Computed values

LiTmLa2Ni3 (Cmcm); GGA-PBE; unit-cell edge length a 3.852 Å; lattice parameter b 10.24 Å; lattice constant c 14.71 Å
Cu2InAlO4 (P-3m1); GGA-PBE; unit-cell edge length a 3.111 Å; lattice constant c 11.67 Å; density ρ 5.654 g/cc; mean NN distance 1.920 Å
SnGe (I-4m2); GGA-PBEsol; unit-cell edge length a 5.426 Å; lattice constant c 3.058 Å; density ρ 7.058 g/cc; mean NN distance 2.819 Å
Sr2TiSnO6 (P4/mmm); GGA-PBEsol; unit-cell edge length a 5.622 Å; lattice constant c 3.994 Å; density ρ 5.759 g/cc; mean NN distance 2.130 Å; shortest Sn nearest-neighbour distance 1.997 Å; longest Sn–neighbour distance in the first coordination sphere 2.039 Å
WReSSe3 (P3m1), at 1 GPa; PBE+D3(BJ); unit-cell edge length a 3.232 Å; lattice constant c 12.38 Å; density ρ 9.472 g/cc; mean NN distance 2.480 Å; shortest Se nearest-neighbour distance 2.527 Å; longest Se–neighbour distance in the first coordination sphere 2.559 Å
cubic caesium lead bromide, at 2 GPa; GGA-PBE; unit-cell edge length a 5.837 Å; density ρ 4.842 g/cc; mean NN distance 3.160 Å; shortest Pb nearest-neighbour distance 2.918 Å; longest Pb–neighbour distance in the first coordination sphere 2.918 Å; volume change -8.384 % [experiment: CsPbBr3 (cubic perovskite, Pm-3m) at ambient pressure: a = 5.874 Å; CsPbBr3 (orthorhombic, Pnma) at ambient pressure: density = 4.86 g/cm³]
KY2CuS4 (Cmcm); GGA-PBEsol; unit-cell edge length a 3.900 Å; lattice parameter b 13.32 Å; lattice constant c 13.52 Å; density ρ 3.866 g/cc; mean NN distance 2.552 Å [experiment: a = 3.947, b = 13.345, c = 13.668 Å (diffraction, on the paper's own axes)]
WMoSeTe3 (Pm), +1% biaxial strain in the (001) plane; PBE+D3(BJ); unit-cell edge length a 6.216 Å; lattice parameter b 3.465 Å; lattice constant c 13.11 Å; density ρ 8.725 g/cc; mean NN distance 2.692 Å; shortest Mo nearest-neighbour distance 2.626 Å
ScNbNi2 (Pm), -1.5% uniaxial strain along [001]; GGA-PBE; unit-cell edge length a 3.062 Å; lattice parameter b 4.152 Å; lattice constant c 5.009 Å; density ρ 6.907 g/cc; mean NN distance 2.598 Å; shortest Ni nearest-neighbour distance 2.590 Å
W3MoSe8 (P-6m2); PBE+D3(BJ); unit-cell edge length a 3.279 Å; lattice constant c 25.55 Å; density ρ 8.931 g/cc; mean NN distance 2.532 Å
Nd2Os3Co2C4 (Pbam); GGA-PBE; unit-cell edge length a 9.658 Å; lattice parameter b 10.81 Å; lattice constant c 3.188 Å
MgZnPI (P3m1), -0.8% biaxial strain in the (0001) plane; GGA-PBEsol; unit-cell edge length a 4.241 Å; lattice constant c 7.058 Å; density ρ 3.740 g/cc; mean NN distance 2.434 Å; shortest Zn nearest-neighbour distance 2.222 Å; longest Zn–neighbour distance in the first coordination sphere 2.222 Å
ZrWO5 (I4mm), at 3 GPa; GGA-PBEsol; unit-cell edge length a 5.283 Å; lattice constant c 9.549 Å; density ρ 4.424 g/cc; mean NN distance 1.859 Å; shortest Zr nearest-neighbour distance 1.986 Å; longest Zr–neighbour distance in the first coordination sphere 2.008 Å
InGa2As3 (Imm2); GGA-PBEsol; unit-cell edge length a 4.098 Å; lattice parameter b 12.29 Å; lattice constant c 5.806 Å; density ρ 5.439 g/cc; mean NN distance 2.476 Å; shortest Ga nearest-neighbour distance 2.449 Å
SrHfAs6 (Cm); GGA-PBE; unit-cell edge length a 9.274 Å; lattice parameter b 7.776 Å; lattice constant c 5.324 Å; density ρ 6.516 g/cc; mean NN distance 2.628 Å; angle between the a and c axes of the conventional cell 108.2 °
modderite (cobalt monoarsenide); GGA-PBEsol; unit-cell edge length a 5.245 Å; lattice parameter b 3.426 Å; lattice constant c 5.728 Å; density ρ 8.637 g/cc; mean NN distance 2.280 Å; minimum distance from Co to any other atom 2.280 Å [experiment: a = 5.286, b = 3.488, c = 5.867 Å (diffraction, on the paper's own axes), density = 8.22 g/cm³ (orthorhombic, 298 K)]
MoSSe (P-3m1), -4.5% biaxial strain in the (0001) plane; PBE+D3(BJ); unit-cell edge length a 3.067 Å; lattice constant c 12.64 Å; density ρ 6.677 g/cc; mean NN distance 2.417 Å; shortest Mo nearest-neighbour distance 2.375 Å; longest Mo–neighbour distance in the first coordination sphere 2.502 Å
ZrPI, sheet; GGA-PBEsol; unit-cell edge length a 3.839 Å; mean NN distance 2.687 Å; thickness t measured between outermost atomic centres 3.253 Å; shortest P nearest-neighbour distance 2.517 Å; longest P–neighbour distance in the first coordination sphere 2.517 Å
BaSiN2 (Cmce), +1% uniaxial strain along [010]; GGA-PBE; unit-cell edge length a 5.650 Å; lattice parameter b 11.71 Å; lattice constant c 7.631 Å; density ρ 5.090 g/cc; mean NN distance 2.018 Å; shortest N nearest-neighbour distance 1.732 Å [experiment: BaSiN2 (Cmce): a = 5.605, b = 11.361, c = 7.585 Å (150 K, diffraction, on the paper's own axes)]
ordered LiCl0.75Br0.25 (C2/m), +1.2% biaxial strain in the (010) plane; GGA-PBEsol; unit-cell edge length a 12.22 Å; lattice parameter b 3.622 Å; lattice constant c 6.397 Å; density ρ 2.549 g/cc; mean NN distance 2.542 Å; shortest Li nearest-neighbour distance 2.516 Å
CoAgCu2Al6 (P3m1), -1.6% uniaxial strain along [0001]; GGA-PBEsol; unit-cell edge length a 4.150 Å; lattice constant c 9.857 Å; density ρ 5.149 g/cc; mean NN distance 2.401 Å; shortest Cu nearest-neighbour distance 2.394 Å; longest Cu–neighbour distance in the first coordination sphere 2.841 Å
Fe6Co (C2/m), +1.6% biaxial strain in the (001) plane; GGA-PBE; unit-cell edge length a 16.59 Å; lattice parameter b 4.084 Å; lattice constant c 2.442 Å; density ρ 7.954 g/cc; mean NN distance 2.442 Å; shortest Fe nearest-neighbour distance 2.442 Å
CdCl2 (R-3m), +2% biaxial strain in the (0001) plane; PBE+D3(BJ); unit-cell edge length a 3.941 Å; lattice constant c 17.21 Å; density ρ 3.944 g/cc; mean NN distance 2.673 Å; shortest Cd nearest-neighbour distance 2.673 Å; longest Cd–neighbour distance in the first coordination sphere 2.673 Å [experiment: unstrained CdCl2 (CdCl2 type, R-3m): a = 3.854 Å; unstrained CdCl2 (R-3m): density = 4.05 g/cm³ (298 K)]
alpha-gallium mononitride; GGA-PBE; unit-cell edge length a 3.219 Å; lattice constant c 5.244 Å; density ρ 5.909 g/cc; mean NN distance 1.968 Å [experiment: a = 3.19, c = 5.189 Å, density = 6.15 g/cm³ (298 K)]
AuSbS2 (P4mm), +2.4% uniaxial strain along [110]; PBE+D3(BJ); unit-cell edge length a 4.925 Å; lattice constant c 3.580 Å; density ρ 7.325 g/cc; mean NN distance 2.527 Å; shortest Sb nearest-neighbour distance 2.701 Å; longest Sb–neighbour distance in the first coordination sphere 2.701 Å
DyMn4Co3O12 (Im-3); PBE+U; unit-cell edge length a 7.427 Å
GaNbSe4 (P2/m), +0.8% biaxial strain in the (100) plane; PBE+D3(BJ); unit-cell edge length a 5.753 Å; lattice parameter b 3.534 Å; lattice constant c 6.565 Å; density ρ 5.956 g/cc; mean NN distance 2.561 Å; shortest Ga nearest-neighbour distance 2.537 Å
Ru3Ni (Pmmm); GGA-PBEsol; unit-cell edge length a 2.642 Å; lattice parameter b 3.706 Å; lattice constant c 5.182 Å; density ρ 11.85 g/cc; mean NN distance 2.551 Å; shortest Ru nearest-neighbour distance 2.512 Å
orthorhombic lanthanum dititanate (Cmc21), -0.5% biaxial strain in the (010) plane; GGA-PBEsol; unit-cell edge length a 3.873 Å; lattice parameter b 25.53 Å; lattice constant c 5.501 Å; density ρ 5.930 g/cc; mean NN distance 1.968 Å; shortest La nearest-neighbour distance 2.391 Å [experiment: unstrained La2Ti2O7 (P21): density = 5.6 g/cm³]
Ge2Si3O10 (C2), -0.5% biaxial strain in the (001) plane; GGA-PBE; unit-cell edge length a 10.51 Å; lattice parameter b 10.21 Å; lattice constant c 7.898 Å; density ρ 1.995 g/cc; mean NN distance 1.656 Å; shortest Si nearest-neighbour distance 1.616 Å
beta-trisilicon tetranitride (P63/m), +1.5% biaxial strain in the (0001) plane; GGA-PBE; unit-cell edge length a 7.778 Å; lattice constant c 2.910 Å; density ρ 3.056 g/cc; mean NN distance 1.757 Å; shortest Si nearest-neighbour distance 1.755 Å; longest Si–neighbour distance in the first coordination sphere 1.767 Å [experiment: unstrained Si3N4 (hexagonal, P63/m): a = 7.608, c = 2.911 Å (298 K, hexagonal form with the shorter c axis); unstrained Si3N4 (β, P63/m): density = 3.1 g/cm³ (ceramic, hot-pressed)]
CsKMgSe2 (P-4m2); GGA-PBEsol; unit-cell edge length a 4.839 Å; lattice constant c 7.144 Å; density ρ 3.516 g/cc; mean NN distance 2.976 Å